Calculated properties

formula; symmetry; case; theory; remark; result; lab value
MgZnO2; Cm; -0.75% uniaxial strain along [100]; PBE; -; "unit-cell parameter a 11.78 Å; lattice constant b 3.312 Å; c 5.677 Å; crystal density 4.128 g/cm³; average nearest-neighbor distance 1.987 Å; shortest O nearest-neighbour distance 1.979 Å"; -
Ca2SrTi3O9; Amm2; -1.5% uniaxial strain along [100]; PBEsol; -; "unit-cell parameter a 3.793 Å; lattice constant b 16.48 Å; c 5.532 Å; crystal density 4.375 g/cm³; average nearest-neighbor distance 1.988 Å; shortest Ca nearest-neighbour distance 2.413 Å"; -
ordered Mg0.4Zn0.6O; R3m; -; PBEsol; -; "unit-cell parameter a 3.230 Å; c 39.42 Å; crystal density 4.543 g/cm³; average nearest-neighbor distance 1.972 Å"; -
CoRu7; Pmmm; ε_biax = +2.4% in the (001) plane; PBE; -; "unit-cell parameter a 2.747 Å; lattice constant b 3.858 Å; c 10.52 Å; crystal density 11.41 g/cm³; average nearest-neighbor distance 2.595 Å; shortest Co nearest-neighbour distance 2.569 Å"; -
ordered Sn0.5Ge0.5Se2; P-3m1; -; PBE+D3(BJ); -; "unit-cell parameter a 3.774 Å; c 22.84 Å; crystal density 5.978 g/cm³; average nearest-neighbor distance 2.670 Å"; -
ordered W0.5Mo0.5Te2; P-3m1; -; rev-vdW-DF2; -; "unit-cell parameter a 3.549 Å; c 28.21 Å; crystal density 8.527 g/cm³; average nearest-neighbor distance 2.741 Å"; -
BiGaNi6; Pmm2; -; PBE; -; "unit-cell parameter a 4.228 Å; lattice constant b 5.353 Å; c 4.507 Å; crystal density 10.27 g/cm³; average nearest-neighbor distance 2.537 Å; shortest Ni nearest-neighbour distance 2.483 Å"; -
SnPbCs2IBr5; Pmmm; -; PBEsol; -; "unit-cell parameter a 5.802 Å; lattice constant b 6.047 Å; c 11.62 Å; crystal density 4.555 g/cm³; average nearest-neighbor distance 3.133 Å"; -
ordered In0.5Ga0.5Sb; P3m1; -; PBE; -; "unit-cell parameter a 4.533 Å; c 7.476 Å; crystal density 5.343 g/cm³; average nearest-neighbor distance 2.745 Å; shortest Sb nearest-neighbour distance 2.704 Å; maximum distance from Sb to its first-shell neighbors 2.872 Å"; -
ZnGeCrO4; Pnma; -; PBE+U; -; "unit-cell parameter a 10.54 Å; lattice constant b 6.434 Å; c 5.019 Å"; -
CuCoGeSi; Pmc21; +2.4% [010] uniaxial strain; PBEsol; -; "unit-cell parameter a 3.377 Å; lattice constant b 5.868 Å; c 5.269 Å; crystal density 7.100 g/cm³; average nearest-neighbor distance 2.311 Å; shortest Ge nearest-neighbour distance 2.338 Å"; -
TiBrCl; P4/nmm; -; PBE; -; "unit-cell parameter a 4.581 Å; c 6.456 Å; crystal density 4.002 g/cm³; average nearest-neighbor distance 2.790 Å"; -
ordered TiSi0.5Ge1.5; C2; +1% [001] uniaxial strain; r²SCAN; -; "unit-cell parameter a 4.979 Å; lattice constant b 8.516 Å; c 5.056 Å; crystal density 6.122 g/cm³; average nearest-neighbor distance 2.610 Å; shortest Ge nearest-neighbour distance 2.612 Å"; -
orthorhombic yttrium orthochromite; -; ε_biax = -1% in the (001) plane; PBE; not the ground state; "unit-cell parameter a 5.526 Å; lattice constant b 7.515 Å; c 5.316 Å; crystal density 5.683 g/cm³; average nearest-neighbor distance 2.041 Å; shortest Y nearest-neighbour distance 2.235 Å"; "YCrO3 (orthorhombic perovskite, Pnma): a = 5.255, c = 7.536 Å (Pbnm setting, on the paper's own axes); unstrained YCrO3 (Pnma): density = 5780 kg/m³"
Cu2Ba4P3Cl3; C2/m; -; PBEsol; -; "unit-cell parameter a 17.15 Å; lattice constant b 4.492 Å; c 9.021 Å; crystal density 4.245 g/cm³; average nearest-neighbor distance 2.650 Å; lattice angle β of the conventional cell 99.62 deg"; -
ZrHfSi2O8; I-4m2; -; PBE; -; "unit-cell parameter a 6.649 Å; c 6.018 Å; crystal density 5.666 g/cm³; average nearest-neighbor distance 1.723 Å"; -
MnCoSr2O5; P4/mmm; -; PBE; -; "unit-cell parameter a 5.483 Å; c 3.782 Å; crystal density 5.392 g/cm³; average nearest-neighbor distance 2.067 Å; shortest O nearest-neighbour distance 1.882 Å; maximum distance from O to its first-shell neighbors 1.995 Å"; -
MoNbS4; R3m; -; PBE+D3(BJ); -; "unit-cell parameter a 3.228 Å; c 35.23 Å; crystal density 4.971 g/cm³; average nearest-neighbor distance 2.431 Å; shortest S nearest-neighbour distance 2.413 Å; maximum distance from S to its first-shell neighbors 2.451 Å"; -
Co3RuSi4; R3; ε_biax = -2% in the (0001) plane; PBEsol; -; "unit-cell parameter a 6.192 Å; c 7.928 Å; crystal density 7.384 g/cm³; average nearest-neighbor distance 2.293 Å; shortest Ru nearest-neighbour distance 2.341 Å; maximum distance from Ru to its first-shell neighbors 2.758 Å"; -
GeSc2Se2Te2; Imm2; -0.5% [010] uniaxial strain; PBEsol; -; "unit-cell parameter a 5.598 Å; lattice constant b 5.661 Å; c 11.13 Å; crystal density 5.420 g/cm³; average nearest-neighbor distance 2.692 Å; shortest Sc nearest-neighbour distance 2.607 Å"; -
WHfO5; Pm; -; r²SCAN; -; "unit-cell parameter a 3.882 Å; lattice constant b 3.780 Å; c 6.530 Å; crystal density 7.740 g/cm³; average nearest-neighbor distance 1.887 Å; lattice angle β of the conventional cell 97.94 deg"; -
magnesium monoxide; -; ε_biax = +1.5% in the (111) plane; PBEsol; -; "unit-cell parameter a 4.244 Å; crystal density 3.502 g/cm³; average nearest-neighbor distance 2.122 Å; shortest O nearest-neighbour distance 2.122 Å; maximum distance from O to its first-shell neighbors 2.122 Å; out-of-plane strain normal to (111) -0.539 %"; "unstrained MgO (Fm-3m): density = 3.58 g/cm³ (Irtran 5); unstrained MgO (face-centered cubic, Fm-3m): a = 4.21 Å (single crystal)"
ordered Hf0.25Ti0.75O2; Cm; -; PBEsol; -; "unit-cell parameter a 12.41 Å; lattice constant b 3.796 Å; c 6.632 Å; crystal density 4.995 g/cm³; average nearest-neighbor distance 1.870 Å; lattice angle β of the conventional cell 106.7 deg"; -
SrZrO2; R3m; -; r²SCAN; -; "unit-cell parameter a 3.654 Å; c 19.92 Å; crystal density 4.561 g/cm³; average nearest-neighbor distance 2.144 Å"; -
Zn2GaAl3O8; Cm; +0.75% biaxial strain in the (001) plane; PBE; -; "unit-cell parameter a 17.48 Å; lattice constant b 3.141 Å; c 5.361 Å; crystal density 4.647 g/cm³; average nearest-neighbor distance 1.925 Å; shortest Al nearest-neighbour distance 1.757 Å"; -
Al2Rh; Fm-3m; -; PBEsol; -; "unit-cell parameter a 5.819 Å; crystal density 5.288 g/cm³; average nearest-neighbor distance 2.520 Å"; -
L10 CuAu; P4/mmm; -; PBE; -; "unit-cell parameter a 2.832 Å; c 3.740 Å; crystal density 14.42 g/cm³; average nearest-neighbor distance 2.740 Å"; "a = 2.8, c = 3.67 Å (diffraction); CuAu (tetra-auricupride, P4/mmm): density = 15.03 g/cm³"
Sc2S2Se; I-4m2; at 1.5 gigapascals; LDA; -; "unit-cell parameter a 3.744 Å; c 15.95 Å; crystal density 3.461 g/cm³; average nearest-neighbor distance 2.462 Å; shortest Se nearest-neighbour distance 2.647 Å; maximum distance from Se to its first-shell neighbors 2.647 Å"; -
Ta2VTi2C5; R-3m; ε_biax = -1.5% in the (0001) plane; r²SCAN; -; "unit-cell parameter a 3.036 Å; c 37.89 Å; crystal density 9.363 g/cm³; average nearest-neighbor distance 2.153 Å; shortest C nearest-neighbour distance 2.108 Å; maximum distance from C to its first-shell neighbors 2.194 Å"; -
LiNbO3-type zinc tin trioxide; -; -; r²SCAN; -; "unit-cell parameter a 5.280 Å; c 14.04 Å; crystal density 6.821 g/cm³; average nearest-neighbor distance 2.007 Å"; a = 5.262, c = 14.003 Å (powder)
Ti4Si3Ge; P2/m; -; PBEsol; -; "unit-cell parameter a 4.288 Å; lattice constant b 3.617 Å; c 7.541 Å; crystal density 4.957 g/cm³; average nearest-neighbor distance 2.600 Å; lattice angle β of the conventional cell 93.86 deg"; -
Sn2Ni2Lu3; Pbcm; -; PBE; -; "unit-cell parameter a 5.686 Å; lattice constant b 8.031 Å; c 12.88 Å"; -